DFT results

We ran PBEsol on Nb2ZrN3 in P-3m1 and found that its cell volume per atom is 10.9 Å³/atom. We ran PBE on NbTaCN in Pm (-1.5% uniaxial strain along [100]) and found that its cell volume per atom is 13.6 Å³/atom. When ordered CdSe0.8Te0.2 in I-4m2 is calculated with PET-MAD-S 1.6 (machine-learned potential), the cell volume per atom is 30.1 Å³/atom. When WMoS2Te2 in Pm (-1.6% uniaxial strain along [010]) is calculated with PBE+D3(BJ), the cell volume per atom is 21.3 Å³/atom. When ordered Mg0.25Zn0.75S in Pm-3m (at 5 GPa) is calculated with SevenNet-0 (machine-learned potential), the cell volume per atom is 16.1 Å³/atom. When GeSb2S4 in R-3m is calculated with rVV10, the cell volume per atom is 23.4 Å³/atom. We ran LDA on Cd3SeTe2 in P3m1 and found that its cell volume per atom is 31.1 Å³/atom. We ran r2SCAN on NbHf2Sr3O9 in P4/mmm and found that its cell volume per atom is 13.6 Å³/atom. When ordered Ti0.5Zr0.5Se2 in R-3m (at 10 GPa) is calculated with r2SCAN, the cell volume per atom is 19.1 Å³/atom. As measured, Ti0.5Zr0.5Se2 (P2/m) at ambient pressure has a volume of 23.13 Å³/atom (diffraction). We ran PBE on Ti2NbHfO8 in P-4m2 and found that its cell volume per atom is 10.6 Å³/atom. We ran PBEsol on Ba2SrTi3O9 in Pm (-2.4% biaxial strain in the (001) plane) and found that its cell volume per atom is 12.3 Å³/atom. We ran PET-OMat-S (machine-learned potential) on ordered GaP0.25As0.75 in R3m (+0.5% biaxial strain in the (0001) plane) and found that its cell volume per atom is 23.2 Å³/atom. We ran PBE on NiCoTiSi6 in I4mm (+1.5% uniaxial strain along [100]) and found that its cell volume per atom is 14.4 Å³/atom. We ran PBEsol on Ru (elemental ruthenium) in Fm-3m and found that its cell volume per atom is 13.3 Å³/atom. Measurements on Ru (P63/mmc) find a volume of 13.57 Å³/atom (diffraction). We ran PBE+U on La4AgCoO8 in Cmmm and found that its cell volume per atom is 14.7 Å³/atom. When ordered Mo0.75W0.25S2 in Imm2 is calculated with rev-vdW-DF2, the cell volume per atom is 17.9 Å³/atom. When NaCl-type yttrium monoantimonide is calculated with rev-vdW-DF2, the cell volume per atom is 29.8 Å³/atom. Experimentally, it has a volume of 29.28 Å³/atom (diffraction). We ran PET-OMat-S (machine-learned potential) on MnMgGe in P4/nmm and found that its cell volume per atom is 16.2 Å³/atom. Measurements on it find a volume of 17.14 Å³/atom (diffraction). We ran PET-MAD-S 1.6+D3(BJ) (machine-learned potential) on Cd4HgS5 in Imm2 (+1% biaxial strain in the (001) plane) and found that its cell volume per atom is 25.2 Å³/atom. When ordered Sc0.5Ga0.5YN2 in Cm (at 7.5 GPa) is calculated with PET-OMat-S (machine-learned potential), the cell volume per atom is 14.3 Å³/atom. We ran PBEsol on W3Hf3C5 in Cm (+0.5% biaxial strain in the (001) plane) and found that its cell volume per atom is 12.1 Å³/atom. We ran PBE on TiTaSiGe in Pmmm (-1% biaxial strain in the (010) plane) and found that its cell volume per atom is 15.7 Å³/atom. We ran CHGNet 0.3.0 (machine-learned potential) on CO2 (carbon dioxide) in C2 and found that its cell volume per atom is 9.5 Å³/atom. Measurements on CO2 (Pa-3) find a volume of 14.82 Å³/atom (150 K, diffraction). When NaLiHg2Te2 in P-3m1 is calculated with PBE, the cell volume per atom is 28.2 Å³/atom. When Y2ZrO5 in C2/c (+0.75% biaxial strain in the (001) plane) is calculated with PBE, the cell volume per atom is 14.6 Å³/atom. When Sc2GaAlO6 in R3 is calculated with PBE, the cell volume per atom is 10.6 Å³/atom. We ran PET-MAD-S 1.6 (machine-learned potential) on Pb2SnS3 in I4/mmm and found that its cell volume per atom is 26.1 Å³/atom. When TaHfRu4Si4 in P4/mmm is calculated with WC, the cell volume per atom is 15.0 Å³/atom. When Mo3Sb2 in R-3m (at 9 GPa) is calculated with PET-OMAD-S (machine-learned potential), the cell volume per atom is 17.9 Å³/atom. When B2 RuHf in Pm-3m is calculated with PBEsol, the cell volume per atom is 16.4 Å³/atom. In the lab, it shows a volume of 16.77 Å³/atom (diffraction). We ran PBEsol on Al2Ga2InScN6 in Cm (+1% biaxial strain in the (100) plane) and found that its cell volume per atom is 12.3 Å³/atom. When ordered Ga0.4Al0.6P0.8As0.2 in R3m is calculated with PBE, the cell volume per atom is 21.4 Å³/atom.